Calculated properties

Within HSE, Cs2ThCl6 (P-3m1) is found to have a calculated bandgap energy of 6.41 eV.
Within HSE, Mg(OH)2·H2O (C2) is found to have a calculated bandgap energy of 5.28 eV.
Within GGA-PBE, CrS3 (Im-3) is found to have a calculated bandgap energy of 0.00 eV.
Within HSE, Cs2LiBiF6 (Fm-3m) is found to have a calculated bandgap energy of 6.27 eV.
Within HSE, BiMgO2Br (P21/m) is found to have a calculated bandgap energy of 4.39 eV.
Within PBE0, BaWO4 (P4/nbm) is found to have a calculated bandgap energy of 6.41 eV.
La2Al3I12Br3 (R-3c) was studied in HSE, where its calculated bandgap energy equals 3.93 eV.
Within DD-r²SCANH with spin-orbit coupling, BiF3 (Ama2) is found to have a calculated bandgap energy of 7.01 eV.
Within HSE, NaLiLu2O4 (I-4m2) is found to have a calculated bandgap energy of 5.71 eV.
Within HSE, Na3VO4 (R3c) is found to have a calculated bandgap energy of 5.43 eV.
Within GW (G0W0 from r²SCAN), LuOCl (P-3m1) is found to have a calculated bandgap energy of 7.01 eV.
Within GGA-PBE, CaUIr2Ge6 (P4mm) is found to have a calculated bandgap energy of 0.00 eV.
Within r²SCAN, TiMnCoGe (P42/mmc) is found to have a calculated bandgap energy of 0.00 eV.
CaGeSi3 (R3m) was studied in r²SCAN, where its calculated bandgap energy equals 0.00 eV.
K2Sn2O3 (I213) was studied in r²SCAN+rVV10, where its calculated bandgap energy equals 1.36 eV.
Within DD-r²SCANH, KB2H7 (P212121) is found to have a calculated bandgap energy of 10.49 eV.
M'-YTaO4 (P2/c) was studied in HSE, where its calculated bandgap energy equals 5.69 eV. In experiments on YTaO4 (P2/c), the band gap is 5.1 eV (powder, absorption edge and luminescence excitation).
VO(OH) (Pnma) was studied in r²SCAN, where its calculated bandgap energy equals 0.00 eV.
Within GGA-PBE, rock salt TaN is found to have a calculated bandgap energy of 0.00 eV. In the lab, TaN (Fm-3m) shows a band gap of 0 eV (NaCl type, a metal, no gap).
Al2O3 (Pbcn) was studied in HSE, where its calculated bandgap energy equals 7.50 eV. Measurements on Al2O3 (phase not stated) find a band gap of 9.0 eV.
CsLuCdS3 (Cmcm) was studied in HSE, where its calculated bandgap energy equals 3.76 eV.
K2Fe2O(BO3)2 (P321) was studied in r²SCAN, where its calculated bandgap energy equals 2.64 eV.
Cs2CoTlH6 (Fm-3m) was studied in HSE, where its calculated bandgap energy equals 2.98 eV.
CdZnMnTe3 (Imm2) was studied in r²SCAN, where its calculated bandgap energy equals 1.80 eV.